Formula; Space group; System; experimental value; Method; Minimum direct gap from r²SCAN-based G₀W₀ [eV]; Minimum direct gap minus fundamental gap from G0W0 on top of r2SCAN [eV]
AuBiO3; No. 57; start: r²SCAN; -; G0W0@r2SCAN; 2.30; 0.39
CdCsBr3; No. 194; -; optical gap = 4.1 eV (experimental value quoted from earlier work); G0W0@r2SCAN; 5.20; 0.00
Be2LiCsI3BrCl2; No. 1; -; -; G0W0@r2SCAN; 7.01; 0.08
SiP; No. 6; -; SiP (Cmc21): band gap = 1.71 eV; G0W0@r2SCAN; 2.43; 0.48